Computed values

formula & symmetry & system & functional & calculated minimum direct band gap [eV] & measured \\
\hline
GeSi2O6 & C222 & +1% uniaxial strain along [010] & HSEsol & 6.164 & - \\
rock-salt lithium chloride & Fm-3m & +2% biaxial strain in the (111) plane & GW (G₀W₀@LDA) & 8.922 & unstrained LiCl (Fm-3m): band gap = 9.4 eV \\
cubic magnesium monoxide & Fm-3m & -2.4% biaxial strain in the (001) plane, other dimensions held & GW (G₀W₀@LDA) & 7.745 & unstrained MgO (Fm-3m): band gap = 7.8 eV \\
rhombohedral CdCs2SeSO6 & R3m & at 1.5 GPa & HSE06@PBE & 5.048 & - \\
trigonal LuScO3 & P3m1 & on the lattice of AlLuO3 & HSE06 hybrid DFT & 6.084 & - \\
CdI2 & - & sheet, +3% biaxial strain in its plane & GGA-PBEsol & 2.676 & - \\
GeSb2S4 & - & two-dimensional crystal & HSE06 hybrid DFT & 0.636 & - \\
tetragonal Zn2TeSe & P-4m2 & -0.5% biaxial strain in the (100) plane & mBJ & 2.149 & unstrained ZnSe0.5Te0.5 (alloy, F-43m): band gap = 2.12 eV \\